[HSE06 hybrid DFT] tetragonal SrLi2S2 [No. 141]: E_f = -1.6 eV atom⁻¹
[EAM (force field)] FePdNi [Imm2]: Debye characteristic temperature from elastic data = 310.1 K
[MACE-MPA-0 (machine-learned potential)] orthorhombic Sr7In3O2 [No. 65], -1% uniaxial strain along [100]: E_strain = 0.404 meV per atom, σ_uniaxial (tensile > 0) = -0.450 GPa
[r2SCAN meta-GGA] cubic CrGa [No. 221], -1.6% uniaxial strain along [111]: V/N = 15 Å³/atom [experiment: unstrained CrGa (R-3m): volume = 13.78 Å³/atom (diffraction)]
[DFT-LDA] V2Mo3 [R-3m]: calculated E_g = 0.0 eV
[PBEsol+DMFT] tetragonal LiMn2Rh3 [No. 123]: largest paramagnetic-state d-shell local moment at long times = 3.680 Bohr magnetons, max. d-shell μ_inst = 3.837 Bohr magnetons
[PET-OMat-S (machine-learned potential)] tetragonal Cs2WF5 [No. 123]: Hill-averaged shear modulus G_H = 9.57 GPa, Young's modulus (Voigt–Reuss–Hill average) = 24.66 GPa, elastic constant C11 = 26.79 GPa, elastic constant C12 = 6.19 GPa, elastic constant C13 = 8.66 GPa, elastic constant C33 = 105.9 GPa
[SevenNet-l3i5 (machine-learned potential)] rhombohedral LiLaTi2O6 [No. 146]: elastic constant C11 = 207.9 GPa, elastic constant C12 = 98.89 GPa, elastic constant C13 = 58.74 GPa, elastic constant C33 = 186.3 GPa, elastic constant C44 = -11.57 GPa
[vdW-DF-cx] trigonal MgHg2STe2 [No. 156]: E_f = -0.5 eV atom⁻¹
[r2SCAN meta-GGA] monoclinic NaZrPO5 [No. 15]: E_f = -3.0 eV atom⁻¹
[r2SCAN meta-GGA] tetragonal RuRh2In3 [No. 139], I4/mmm order with 56% unlike pairs: V/N = 16 Å³/atom
[GLLB-SC] SiO2 [P6222], +0.8% uniaxial strain along [0001] (remark: doubtful): hole effective mass (harmonic mean over directions) = 3.443 m0
[DFT (PBEsol)] rhombohedral FeCoNi3 [No. 160], at 4 GPa: net spin moment = 1.2 μB/atom
[optPBE-vdW] cubic Laves phase LaNi2: V/N = 17 Å³/atom [experiment: volume = 16.80 Å³/atom (diffraction)]
[HSE06 hybrid DFT] trigonal RbCuInF6 [No. 149]: net spin moment = 0.1 μB/atom
[HSE06+D3(BJ)] tetragonal CdSn2O3 [No. 99]: calculated min. direct gap = 1.361 eV
[r2SCAN meta-GGA] cubic Mn4Co8SnPb3 [No. 221]: net spin moment = 1.3 μB/atom
[DFT (PBEsol)] tetragonal Cr5W2 [No. 139]: E_f = 0.1 eV atom⁻¹
[r²SCAN50] trigonal Cd6STe5 [No. 156]: calculated E_g = 3.5 eV
[HSE06 hybrid DFT] tetragonal Cd4SnSe5 [No. 82]: density = 5.202 g/cm3, average distance from each atom to its closest neighbor = 2.692 Å, a = 9.890 Å, c = 6.286 Å, mean bond length between the Sn site and its 4 nearest neighbours = 2.895 Å
[HSE06 hybrid DFT] In3Al2P3As2 [R3m], -3.6% biaxial strain in the (0001) plane: calculated E_g = 1.3 eV
[HSE06 hybrid DFT] orthorhombic Rb2Ag2ZrSe4 [No. 21]: E_onset (α = 10 μm⁻¹) = 3.549 eV, optical reflectance for 589 nm light = 15.94 %, index of refraction n for 589 nm light = 2.329, 589 nm extinction coefficient = 0.000, index of refraction n for 193 nm light = 1.862, 193 nm extinction coefficient = 1.202
[rVV10] rhombohedral NpO2F2 [No. 166], +3% uniaxial strain along [11-20] (remark: doubtful): calculated E_g = 0.3 eV
[MACE-MPA-0 (machine-learned potential)] trigonal ordered Ba0.5Sr0.5O [No. 164]: E_f = -2.7 eV atom⁻¹